Within r2SCAN+U, Mn2(CO3)(SO3) in Pmc21 is found to have a maximum local magnetic moment of 4.28 μ_B, a volume magnetization μ_0M of 0.00 T and an energy of the lowest non-ferromagnetic order relative to the ferromagnetic state of -14 meV per magnetic atom.
Eu3W2N7 in I4/mmm, No. 139 was studied in DFT (PBE), where its magnetic moment per atom equals 1.50 μ_B/atom.
Within r2SCAN+rVV10, rock salt NaBr in Fm-3m, No. 225 is found to have a mean atomic volume of 25.6 Å³ per atom. As measured, it has a volume of 26.65 Å³/atom (305 K, diffraction).
Na2HgS2 in I4/mmm was studied in r2SCAN+rVV10, where its mean atomic volume equals 25.3 Å³ per atom.
Within DFT (PBE), Ti3O2 in Cmmm, No. 65 is found to have a magnetic moment per atom of 0.00 μ_B/atom.
demartinite (K2SiF6) in P63mc was studied in DFT (r2SCAN), where its electronic contribution to the dielectric constant from r2SCAN equals 1.87.
DyRhSi in I41md was studied in DFT (r2SCAN) (remark: 4f moments left out), where its magnetic moment per atom equals 0.00 μ_B/atom.
Within DD-r2SCANH with spin-orbit coupling, KCuThS3 in Cmcm is found to have a computed energy band gap of 3.53 eV. In experiments on KCuThS3 (Cmcm), the band gap is 2.95 eV (optical measurement).
Within hybrid DFT (HSE06), TlIF6 in R3, No. 146 is found to have a computed energy band gap of 5.23 eV.
Within hybrid DFT (HSE06), NaLu2HF6 in I-4 is found to have a computed energy band gap of 5.38 eV.
Within r2SCAN+rVV10, SBr4Cl2 in P1, No. 1 is found to have a density ρ of 3.34 g/cm^3, a signed distance to the hull of all other phases (positive above) of 33 meV/atom and a cohesive energy of the solid of 1.77 eV/atom.
Within r2SCAN+U, MnCrGeO6 in C2/m, No. 12 is found to have a mean atomic volume of 9.4 Å³ per atom.
Within GW (G₀W₀@HSE06), YPtSb in F-43m (start: HSE06) is found to have a computed energy band gap of 0.71 eV. In the lab, it shows a band gap of 0.16 eV (high-temperature resistivity).
Within DFT (r2SCAN), post-perovskite Mn2O3 in Cmcm is found to have a magnetic moment per atom of 0.00 μ_B/atom.
Within r2SCAN+U+V (U and V by linear response), Mn2TaAs2F3 in Cm (element: Mn) is found to have a largest magnetic moment on any atom calculated with r2SCAN+U+V of 4.29 μ_B.
Within r2SCAN+rVV10, LiLuMgTe3 in R3m, No. 160 is found to have a magnetic moment per atom of 0.00 μ_B/atom.
szmikite (MnSO4·H2O) (transition: Néel) was studied in r2SCAN+U fit to orders, Monte Carlo, where its Néel temperature from energy mapping equals 15 K. As measured, it has a Néel temperature of 16 K (magnetic susceptibility).
Within r2SCAN+D4, SbTeF in Amm2, No. 38 is found to have a density ρ of 5.73 g/cm^3.
Cs2Co2O5 in R-3m was studied in r2SCAN+rVV10, where its magnetic moment per atom equals 0.00 μ_B/atom.
SrB2O4 in C2, No. 5 was studied in hybrid DFT (HSE06), where its computed energy band gap equals 6.95 eV.
Mg(BF4)I in P42/ncm, No. 138 was studied in DFT (PBEsol), where its magnetic moment per atom equals 0.00 μ_B/atom.
Within r2SCAN+U+rVV10, WF5 in C2/c (remark: the magnetic order is undecided) is found to have a magnetic moment per atom of 0.17 μ_B/atom.
Within DFT (r2SCAN), MnSc2TaN4 in Cmcm, No. 63 is found to have a magnetic moment per atom of 0.00 μ_B/atom.
Y4Te3S4 in C2/m, No. 12 was studied in HSEsol, where its mean atomic volume equals 26.9 Å³ per atom.
WSe3Br6 in P-3 was studied in r2SCAN+rVV10, where its density ρ equals 4.68 g/cm^3, its signed distance to the hull of all other phases (positive above) equals 46 meV/atom and its cohesive energy of the solid equals 2.87 eV/atom.
BaMg4PbSb2 in P4/mmm, No. 123 was studied in HSEsol, where its mean atomic volume equals 28.7 Å³ per atom.
KMnF4 in Cmc21, No. 36 was studied in r2SCAN+U, where its density ρ equals 3.24 g/cm^3.
CaFe2OS2 in Pmmn, No. 59 was studied in DFT (r2SCAN), where its density ρ equals 3.66 g/cm^3, its signed distance to the hull of all other phases (positive above) equals 24 meV/atom, its cohesive energy of the solid equals 4.82 eV/atom and its DOS at E_F equals 0.21 per eV per atom.
Ni9O8F2 in R-3m was studied in r2SCAN+U, where its density ρ equals 6.33 g/cm^3.
Within r2SCAN+rVV10, Rb2Fe3Te4 in P2 is found to have a maximum local magnetic moment of 3.34 μ_B, a volume magnetization μ_0M of 0.00 T and an energy of the lowest non-ferromagnetic order relative to the ferromagnetic state of -139.1 meV per magnetic atom.
Within DFT (r2SCAN), NiAs-type VP in P63/mmc, No. 194 is found to have a magnetic moment per atom of 0.00 μ_B/atom.
AsCl6 in R-3m, No. 166 was studied in r2SCAN+D4, where its density ρ equals 2.42 g/cm^3.